First-principles data

## MnFe3 [Fm-3m]
r²SCAN results
B0: 147 GPa

## NbBa₂SbO₆ [R3, no. 146]
r²SCAN results
B0: 55 GPa

## AgTlTe [Pnma, no. 62]
r2SCAN+rVV10 results
B0: 44 GPa

## Zr2O3 [Pmc21]
GGA-PBEsol results
B0: 240 GPa

## Zr₂Sc [Cmcm, no. 63]
r²SCAN results
B0: 82 GPa

## MoW₂Ti₃C₆ [R3̄m, no. 166]
r²SCAN results
B0: 325 GPa

## Tl4(TeO3)3 [P31]
r²SCAN results
B0: 14 GPa

## Ge₄Te₅ [P3̄m1, no. 164]
r²SCAN results
B0: 24 GPa

## Ni₄Co [I4/m, no. 87]
r²SCAN results
B0: 219 GPa

## Sn₂ZnBr₆ [Cm, no. 8]
r²SCAN results
B0: 8 GPa

## InS [Immm, no. 71]
r²SCAN results
B0: 40 GPa

## Au₃Ag₂Rb [Cmmm, no. 65]
r²SCAN results
B0: 70 GPa

## Al₃GaSe₆ [P3, no. 143]
r²SCAN results
B0: 17 GPa

## Zr₃CaS₆ [C2/m, no. 12]
r2SCAN+rVV10 results
B0: 55 GPa

## Tl3MoF6 [P21/c]
r2SCAN+U results
B0: 34 GPa

## Ga₂Mg₃Te₄ [I4₁/amd, no. 141]
r2SCAN+rVV10 results
B0: 41 GPa

## Ga₃Y₄Ca [I4/mcm, no. 140]
r²SCAN results
B0: 57 GPa

## Ga₄ZnK₆Ge₁₇Si₁₂ [F4̄3m, no. 216]
r²SCAN results
B0: 64 GPa

## CdBi₂Se₄ [Fd3̄m, no. 227]
r²SCAN results
B0: 53 GPa

## WSeS [Cm]
r2SCAN+rVV10 results
B0: 55 GPa

## IrNaSe₂ [R3̄m, no. 166]
r2SCAN+rVV10 results
B0: 66 GPa

## GaBa₂LiP₂H₂ [P4̄m2, no. 115]
r²SCAN results
B0: 47 GPa

## AlTi₃O [Cmcm, no. 63]
r²SCAN results
B0: 155 GPa

## GaSc [Cmcm, no. 63]
r²SCAN results
B0: 83 GPa

## HfSc₂H₆ [P3̄m1, no. 164]
r2SCAN+D4 results
B0: 120 GPa

## LiN3 [Pa-3]
r²SCAN results
B0: 38 GPa
measured: LiN3 (C2/m): bulk modulus 19.1 GPa (equation of state)

## BiMgSbTeO8 [C2]
r²SCAN results
B0: 128 GPa

## Zr₄N₃ [P4/mmm, no. 123]
r²SCAN results
B0: 216 GPa

## TiAlN₂ [R3̄m, no. 166]
r2SCAN+rVV10 results
B0: 285 GPa

## NiO [Fm3̄m, no. 225]
r2SCAN+U+rVV10 results
B0: 219 GPa
measured: bulk modulus 199 GPa (bunsenite, 298 K, isothermal)

## Ti3SiB4 [P-6m2]
GGA-PBEsol results
B0: 214 GPa

## Tc₄Nb₄H [P4/mmm, no. 123]
r²SCAN results
B0: 249 GPa